Computed values

With DFT-r2SCAN, we obtain for the hexagonal AlTiSiN (11$\bar{2}$0) surface in #186 (t$_{film}$ = 7.1 Å) (remark: doubtful: the cells may differ in a second way, such as a distortion that only some of them made, so their differences needn't come from the stated change) a surface energy γ of 0.70 J m-2.
With DFT-HSE06, we obtain for the trigonal Fe$_2$Ni$_7$ (0001) surface in #162 (t$_{film}$ = 18.1 Å) a calculated band gap of 0.00 eV.
With DFT-r2SCAN, we obtain for the monoclinic Ag$_4$Cu (100) surface in #12 (t$_{film}$ = 9.4 Å) a surface energy γ of 1.15 J m-2.
With DFT-r2SCAN, we obtain for tetragonal SrMgIn$_2$Al in #119 a length of lattice vector a of 4.599 Å and a cell parameter along the c axis of 12.43 Å.
Calculations on Cl substituting for S in WMo3S2Se6 in P-6m2 (1 in 6) with HSE06+D3(BJ) (remark: doubtful: the moment doesn't fit the electron count, so bands are partly filled on this k-mesh) yield a calculated widest gap in the density of states around E$_F$ of 0.483 eV, a calculated ε(lowest unoccupied) − ε(highest occupied) of 0.000 eV, a M$_{tot}$ per cell of 0.777 μ_B and a maximum site-projected spin moment of 0.168 μ_B.
Calculations on the tetragonal IrGaAl$_4$ (010) surface in #141 (t$_{film}$ = 6.3 Å) with DFT-HSE06 yield a calculated band gap of 0.00 eV.
Calculations on F replacing P (FP) in chalcopyrite cadmium germanium diphosphide in #122 (1 out of 16) with TPSSh yield a calculated widest gap in the density of states around E$_F$ of 1.048 eV and a calculated ε(lowest unoccupied) − ε(highest occupied) of 1.048 eV. In experiments on undoped CdGeP2 (I-42d), the band gap is 1.72 eV.
With DFT-r2SCAN, we obtain for the hexagonal TaCo$_6$Ge$_6$ (10$\bar{1}$1) surface in #191 (t$_{film}$ = 7.5 Å) a surface energy γ of 1.62 J m-2.